[r2SCAN] stannite-type CdCu2SnTe4, under uniaxial strain of +3% in the [110] direction: lattice constant a = 6.352 Å, lattice constant c = 12.14 Å, density = 5.890 g/cm³, mean distance to the nearest neighbour = 2.653 Å, shortest distance from Te to its first shell of neighbours = 2.588 Å, longest distance from Te to its first shell of neighbours = 2.865 Å; vs experiment: unstrained CdCu2SnTe4 (I-42m): a = 6.198, c = 12.256 Å (powder); unstrained CdCu2SnTe4 (stannite, I-42m): density = 6.127 g/cm³ (300 K, X-ray)
[PBEsol] Au5Mn2 in C2/m, monoclinic, ferromagnetic (010) planes stacked antiferromagnetically: net moment = 0.00 μB/atom
[PBEsol] Cd5S2Se2Te in C2/m, monoclinic: calculated band gap = 0.00 eV
[r2SCAN] AlAuLa in P-6m2, hexagonal: density of states within about 0.2 eV of the Fermi level = 0.796 states/eV per atom, mean Fermi velocity = 3.552 10⁵ m/s
[PBEsol+DMFT] F6RhTl2 in Fm-3m, cubic, -3% uniaxial deformation along [110], cell otherwise fixed: largest lasting moment of a d shell in the paramagnet = 0.042 μB, largest instantaneous moment of a d shell = 0.929 μB, mass enhancement of the quasiparticles = 1.007
[SevenNet-l3i5 (machine-learned potential)] C4Si3Ta in R3m, rhombohedral: bulk modulus = 189 GPa
[PBEsol] Y2Ru2O7 in Fd-3m, -3% biaxial strain in the (001) plane, other dimensions held (remark: doubtful): energy relative to the unstrained cell = 34.39 meV/atom, mean in-plane stress, positive in tension = -16.34 GPa
[PBEsol+DMFT] B2Co3Sm in P6/mmm, hexagonal, under uniaxial strain of -3.6% in the [0001] direction: largest lasting moment of a d shell in the paramagnet = 0.175 μB, largest instantaneous moment of a d shell = 1.411 μB, mass enhancement of the quasiparticles = 1.328
[r2SCAN] Gd3Si2 in P4/mbm, tetragonal: calculated band gap = 0.00 eV
[PBEsol] Fe3Zn in Fm-3m, cubic: energy of formation = 0.07 eV/atom
[PET-MAD-S 1.6 (machine-learned potential)] Cd2GaInPt4 in P4/mmm, tetragonal: elastic constant C44 = 53.11 GPa, Poisson's ratio (Hill average) = 0.373, longitudinal speed of sound in a polycrystal = 3.645 km/s, transverse speed of sound in a polycrystal = 1.640 km/s, elastic Debye temperature = 215.7 K
[PBEsol] As2GaIn in P3m1, trigonal, cell parameters taken from InGaP2: calculated band gap = 0.15 eV; vs experiment: unstrained Ga0.5In0.5As (alloy, F-43m): band gap = 0.81 eV
[PBEsol+DMFT] SnTaTi2 in P42/mmc, tetragonal, ε_biax = +2% in the (001) plane: largest lasting moment of a d shell in the paramagnet = 0.376 μB, largest instantaneous moment of a d shell = 1.685 μB, mass enhancement of the quasiparticles = 1.280
[AM05] MgPbS2 in P3m1, trigonal, under an applied pressure of 2 GPa: hole mass (harmonic mean over directions) = 0.615 m_e
[r2SCAN] Pt4Rh5 in I4/mmm, tetragonal, +1.5% uniaxial deformation along [110], cell otherwise fixed: mean distance to the nearest neighbour = 2.714 Å, shortest distance from Rh to its first shell of neighbours = 2.682 Å, longest distance from Rh to its first shell of neighbours = 2.794 Å
[r2SCAN] Hg2MgO3 in Cmc21, orthorhombic (remark: doubtful: the gap is so narrow that the bands may be crossed or inverted): calculated smallest direct gap = 0.045 eV
[r²SCAN+D3(BJ)] Zr2NbMoS8 in Imm2: density of states within about 0.4 eV of the Fermi level = 0.285 states/eV per atom
[HSE06+D3(BJ)] NbS3Se5W3 in P3m1, trigonal, ε_biax = +2% in the (0001) plane: calculated band gap = 0.00 eV
[HSE06] Al3S4 in C2/m, monoclinic (remark: doubtful: it includes the strain energy of another functional's geometry): energy of formation = -0.99 eV/atom
[GFN1-xTB (tight binding)] GePd7 in Fm-3m, cubic: lowest optical phonon at the zone centre (negative if imaginary) = 32.71 cm⁻¹
[r2SCAN] SSeZr2 in Ama2, orthorhombic (remark: doubtful: it includes the strain energy of another functional's geometry): energy of formation = -1.50 eV/atom
[GW (G0W0 from PBE)] AgO2Rb5Te in P4/mmm, tetragonal: calculated band gap = 2.45 eV
[r2SCAN] Ca2MnO3 in Immm, orthorhombic (remark: doubtful): hole mass (harmonic mean over directions) = 5.943 m_e
[PBEsol] bcc Fe in Im-3m: density of states within about 0.2 eV of the Fermi level = 0.944 states/eV per atom, mean Fermi velocity = 4.093 10⁵ m/s, spin polarisation near the Fermi level = 46.96 %, largest spin moment on one atom = 2.158 μB; vs experiment: ordered moment = 2.2 μB (for Fe, polarized neutron diffraction)
[HSE06] Ca2Ni4AgAs3 in P-4m2: calculated band gap = 0.00 eV
[rev-vdW-DF2] GaNaSe2 in Ibam, orthorhombic, cell parameters taken from AgGaSe2: mean electron mass = 0.34 m_e
[revTPSS] O4TiZr in I41md, tetragonal, under an applied pressure of 12 GPa: mean electron mass = 1.11 m_e
[SevenNet-l3i5 (machine-learned potential)] Ni3Si4 in C2/m, monoclinic, ε_biax = +2.4% in the (010) plane: volume = 12.8 Å³/atom
[r²SCAN+rVV10] CoMn2O4S2 in Cm, monoclinic (remark: doubtful): spin polarisation near the Fermi level = -40.23 %
[HSE06] HfN2Pb in P4/nmm, tetragonal, cell parameters taken from BaHfN2: mean distance to the nearest neighbour = 2.178 Å, mean distance from the Pb site to its 5 nearest neighbours = 2.812 Å
[PBEsol] GaI5Na4 in C2/m, monoclinic: volume = 33.1 Å³/atom
[SG4] LuNiIn2 in Cmcm, +1.2% biaxial strain in the (001) plane: density of states within about 0.2 eV of the Fermi level = 0.413 states/eV per atom